DFT results

Within PBE+D3(BJ), ReSSe [P-1] (-1% biaxial strain in the (001) plane) is found to have a calculated band gap of 1.14 eV. In experiments on unstrained ReSSe (alloy, P-1), the optical gap is 1.39 eV (exciton peak in optical absorption).
beta-quartz O2Si (-1.6% biaxial strain in the (0001) plane) was studied in DFT (PBEsol), where its calculated band gap equals 5.53 eV. When unstrained O2Si (phase not stated) is measured, the band gap is 9.0 eV (indirect).
Within GFN1-xTB (tight binding), WS2 [P63/mmc] (-2% biaxial strain in the (0001) plane) is found to have a calculated band gap of 1.84 eV. As measured, unstrained WS2 (P63/mmc) has a band gap of 1.35 eV (indirect, bulk).
Within PBE0@PBE, AgF2Li [R-3m] is found to have a calculated band gap of 3.97 eV.
Within WC, CdZnS2 [P3m1] (+2% biaxial strain in the (0001) plane, other dimensions held) is found to have a calculated band gap of 1.24 eV.
Within PBE0, Al2InN6Sc3 [C2] (-3% uniaxial strain along [001]) is found to have a calculated band gap of 3.06 eV.
Within GW (G0W0 from PBE), α-Al2O3 [R-3c] (-2.4% biaxial strain in the (0001) plane) is found to have a calculated band gap of 9.06 eV. Measurements on unstrained Al2O3 (R-3c) find a band gap of 8.8 eV.
HfO2 [C2/m] (+1.6% biaxial strain in the (100) plane, other dimensions held) was studied in vdW-DF2, where its calculated band gap equals 4.50 eV. Measurements on unstrained HfO2 (phase not stated) find a band gap of 5.8 eV.
ordered MoSe1.5Te0.5 [P3m1] was studied in PBEsol0, where its calculated band gap equals 1.68 eV. When MoSe1.5Te0.5 (alloy, P63/mmc) is measured, the optical gap is 1.42 eV (1 layer, photoluminescence peak).
Within DFT (PBEsol), hexagonal La2O3 [P-3m1] (+1.5% biaxial strain in the (0001) plane) is found to have a calculated band gap of 3.63 eV. As measured, unstrained La2O3 (P-3m1) has a band gap of 5.34 eV (optical spectra).
HfLi2O6W [P4/m] was studied in hybrid DFT (HSE06), where its calculated band gap equals 3.50 eV.
Within LAK, O6Pb2SnTi [P4/mmm] is found to have a calculated band gap of 2.93 eV.
Within HSE06@PBE, C6Si5Sn [R3] (-0.8% biaxial strain in the (0001) plane) is found to have a calculated band gap of 3.17 eV.
Within hybrid DFT (HSE06), Ga3NSb2 [Imm2] is found to have a calculated band gap of 0.00 eV.
cubic CsPbBr3 [Pm-3m] was studied in PBE0@PBE, where its calculated band gap equals 3.02 eV.
Cd6S3SeTe2 [P3m1] was studied in hybrid DFT (HSE06), where its calculated band gap equals 0.86 eV.
Within DFT (LDA), Sb2O3 [Pccn] is found to have a calculated band gap of 1.84 eV. Experimentally, it has an optical gap of 3.3 eV (orthorhombic).
Within DFT (PBEsol), GeLiO5Ta [C2/c] (+2.4% uniaxial strain along [010], other dimensions held) is found to have a calculated band gap of 3.77 eV.
Within HSE06@PBE, O8Si2TaY [I-4m2] (+2% uniaxial strain along [100], other dimensions held) is found to have a calculated band gap of 5.23 eV.
TiW [Cmmm] (+3.6% uniaxial strain along [001], other dimensions held) was studied in DFT (r2SCAN), where its calculated band gap equals 0.00 eV.
Within DFT (PBEsol), ordered In0.5Al0.5P [P-4m2] (-1% uniaxial strain along [110]) is found to have a calculated band gap of 1.45 eV. In the lab, In0.5Al0.5P (alloy, F-43m) shows a smallest direct gap of 2.69 eV (film, 5 K).
Within GW (G0W0 from PBE), Cu2Se [Pn-3m] is found to have a calculated band gap of 2.26 eV. When Cu2Se (cubic, Fm-3m) is measured, the band gap is 1.4 eV (indirect).
InGa2PAs2 [Imm2] was studied in WC (remark: doubtful: the gap is so narrow that the bands may be crossed or inverted), where its calculated band gap equals 0.11 eV.
ordered Ge0.3125Si0.6875 [Pm] was studied in GFN1-xTB (tight binding) (remark: doubtful: the gap is so narrow that the bands may be crossed or inverted), where its calculated band gap equals 0.10 eV.
Within HSEsol, LaO3Y [P-3m1] is found to have a calculated band gap of 5.42 eV.
Within PBE+D3, Al2Mg3O6 [R3m] (at 4 GPa) is found to have a calculated band gap of 3.67 eV.
BrCsF [I4/mmm] (+1.5% biaxial strain in the (001) plane) was studied in DFT (PBE), where its calculated band gap equals 2.47 eV.
Within DFT (LDA), ordered In0.5Al0.5As [P3m1] is found to have a calculated band gap of 0.57 eV.
LiBi2NbO6 [Pm] was studied in DFT (PBEsol), where its calculated band gap equals 2.47 eV.
Within hybrid DFT (HSE06), an atomically thin sheet of BiInSe3 (+1.5% biaxial strain in its plane) is found to have a calculated band gap of 1.74 eV.
Within hybrid DFT (HSE06), ordered MgTe0.25Se0.75 [R3m] is found to have a calculated band gap of 2.37 eV.
Within DFT (LDA), NbO4Sc [P-4m2] is found to have a calculated band gap of 1.76 eV. Experimentally, NbO4Sc (monoclinic wolframite-type, P2/c) has a band gap of 4.8 eV (powder, UV-vis diffuse reflectance).